Simulation summary

YPd7Cu5 (space group Imm2) by r2SCAN, with independent particles => film extinction coefficient at 365 nm 3.08, n (film, λ = 365 nm) 2.12
A-La2O3, (11-22) surface by r2SCAN+rVV10 => surface formation energy 1.21 J/m2
HgBeS2 (space group I-42d), temperature: 300, mass of: Hg, mass: 32.0 by Boltzmann equation in the hybrid HSE06, with Hg's mass set to 32 => relative coherence contribution to the lattice thermal conductivity at room temperature (BTE, HSE06, mass of one element modified) 3.93 %, relative contribution of four-phonon processes to the scattering of heat-carrying modes at room temperature, from the HSE06 Boltzmann transport equation with the atomic mass of one element modified 17.3 %, MFP above which phonons carry half of the heat at room temperature (HSE06 Boltzmann transport, mass of one element altered) 98.1 nm, κ_L along a at room temperature (HSE06 BTE, one element's mass changed) 6.69 W/(m K), lattice thermal conductivity along the b axis at room temperature from the Boltzmann transport equation in HSE06 with the atomic mass of one element changed 6.69 W/(m K), κ_ph parallel to c at room temperature from the Peierls–Boltzmann equation at the HSE06 level, with one element assigned a different mass 5.71 W/(m K)
Ba4Pt3O9 (space group P1), (0 1 1) surface by r²SCAN (remark: may be polar) => surface formation energy 0.87 J/m2
Pt2Mo-type MoNi2 (space group Immm) by r²SCAN => V/N 12.0 Å3/atom
chalcopyrite MgSnAs2, temperature: 300 by r²SCAN => lattice thermal conductivity κ_L in the c direction at room temperature from the phonon BTE with the r2SCAN functional 14.45 W/(m K)
Sc10As3Te3 (space group P-62m) by r²SCAN => maximum local magnetic moment 0.24 Bohr magnetons, magnetisation μ_0M 0.00 T, abs(P(E_F)) 0.00 %, FM stabilisation energy against the most favourable competing order -4 meV per magnetic atom
Gd2InSbO7 (space group Imma) by HSE => computed direct gap E_g^dir 3.95 eV; vs experiment: Gd2InSbO7 (cubic pyrochlore, Fd-3m): band gap 2.9 eV (powder, UV-visible absorption)
Fe13Zn3 (space group Amm2) by r²SCAN => V/N 12.0 Å3/atom
ZrNbC2 (space group R-3m) by r²SCAN => ΔE_f -0.84 eV per atom
LaSnBO5 (space group P31) by HSE => net magnetization 0.00 μB per atom
chalcopyrite ZnSnAs2 by r2SCAN+rVV10 => ΔE_f -0.25 eV per atom; vs experiment: formation enthalpy -58.6 kJ/mol
AgZn2GaS4 (space group I-42m) by HSE06 with spin-orbit coupling where it matters, over all directions => average electron effective mass 0.21 m_e
Y2CTe (space group P6_3/mmc) by r²SCAN => ΔE_f -1.09 eV per atom
LiMnVO4 (space group Cmcm) by r2SCAN+U => maximum local magnetic moment 4.19 Bohr magnetons, magnetisation μ_0M 0.00 T, FM stabilisation energy against the most favourable competing order -10 meV per magnetic atom
CaFeSi2O6 (space group C2/c) by r2SCAN+U, with HSE06's ε∞ => total (electronic + ionic) dielectric constant 9.1; vs experiment: static permittivity 8.99 (hedenbergite, diopside type)
Pt4V2O9 (space group C2/c) by Boltzmann equation in r2SCAN+U (remark: without scattering by spins) => r2SCAN+U Boltzmann-transport phonon thermal conductivity anisotropy factor (highest/lowest direction) at room temperature 1.66, smallest principal value of the lattice thermal conductivity tensor at room temperature from the Boltzmann transport equation with r²SCAN+U 4.39 W/(m K), average lattice thermal conductivity at room temperature from the Boltzmann transport equation with r2SCAN+U 5.69 W/(m K), κ_l,avg at room temperature and grain size d = 20 nm from r²SCAN+U 2.18 W/(m K)
KBa2Bi3O9 (space group P-3m1) by G₀W₀@r2SCAN => G0W0 band narrowing at the Fermi level (r2SCAN starting point) -7 %, r2SCAN+G0W0 occupied QP bandwidth 13.68 eV, G_0W_0(r²SCAN) QP spectral weight Z at the Fermi energy 0.678
ZnInGeAs3 (space group Cm) by r²SCAN => theoretical density 5.40 g/cm^3, E_compound − E_competing phases 26 meV/atom, cohesive energy 2.98 eV per atom, DOS at the Fermi level 0.00 per eV per atom
Ga2SiTe (space group P-4m2), (1 1 2) surface by r²SCAN => surface formation energy 0.67 J/m2
Be2SnSiAs4 (space group I-4) by Boltzmann equation in r2SCAN => ratio of coherence conductivity κ_c to total lattice thermal conductivity κ_L at room temperature (BTE with the r2SCAN functional) 0.13 %, κ_L,max/κ_L,min at room temperature (r2SCAN, BTE) 1.23, minimum principal component of κ_ph(300 K) from the BTE at the r²SCAN level 30.08 W/(m K), mean relative phonon linewidth at room temperature (r2SCAN) 0.3 %, avg. lattice thermal conductivity (LTC) at room temperature with the r2SCAN meta-GGA 34.74 W/(m K)
Tl2MnCl4 (space group P2_1/m) by r2SCAN+rVV10 => theoretical density 5.04 g/cm^3, E_compound − E_competing phases 47 meV/atom, cohesive energy 3.30 eV per atom
Sc2TlP (space group R-3m) by r2SCAN+rVV10 => theoretical density 6.21 g/cm^3, E_compound − E_competing phases 0 meV/atom, cohesive energy 4.63 eV per atom, DOS at the Fermi level 0.51 per eV per atom
Sn5S6 (space group C2/m) by r2SCAN+rVV10 => theoretical density 4.88 g/cm^3, E_compound − E_competing phases 91 meV/atom, cohesive energy 3.68 eV per atom, DOS at the Fermi level 0.31 per eV per atom
Pb4Sb3 (space group R-3m) by Eliashberg theory (on r2SCAN's linear response, with PBEsol's spin-orbit correction) => λ_ep⟨(ħω)²⟩ in r²SCAN, including any correction for spin–orbit coupling 43 meV², logarithmic average phonon frequency ω_log in r2SCAN, including any spin-orbit correction 6.2 meV
CoRuSe4 (space group P2_1/c) by r²SCAN => net magnetization 0.17 μB per atom
Tm2O2(CN2) (space group P-3m1) by r²SCAN (remark: 4f moments left out) => net magnetization 0.00 μB per atom
LiSbS (space group P4/nmm) by HSE06+D3 => theoretical density 4.18 g/cm^3, E_compound − E_competing phases 59 meV/atom
breyite (CaSiO3) (space group P-1) by Boltzmann equation in r2SCAN => ratio of coherence conductivity κ_c to total lattice thermal conductivity κ_L at room temperature (BTE with the r2SCAN functional) 16.52 %, κ_L,max/κ_L,min at room temperature (r2SCAN, BTE) 1.58, minimum principal component of κ_ph(300 K) from the BTE at the r²SCAN level 2.34 W/(m K), mean relative phonon linewidth at room temperature (r2SCAN) 2.0 %, isotropic average of the lattice thermal conductivity tensor at room temperature (Boltzmann transport, r2SCAN meta-GGA) 2.97 W/(m K); vs experiment: thermal conductivity 4.03 W/(m K) (wollastonite, polycrystal, 298 K, average over crystal orientations)
Cu2HgGeTeSe3 (space group Cm) by HSE => computed direct gap E_g^dir 0.48 eV, theoretical density 6.41 g/cm^3, E_compound − E_competing phases 16 meV/atom
LiAlO2 (space group P4_12_12) by r²SCAN => theoretical density 2.63 g/cm^3, E_compound − E_competing phases 14 meV/atom, cohesive energy 5.67 eV per atom; vs experiment: density 2.55 g/cm³ (γ)
ordered Mg0.75Zn0.25S (space group P-43m) by r²SCAN => theoretical density 2.54 g/cm^3, E_compound − E_competing phases 32 meV/atom, cohesive energy 3.76 eV per atom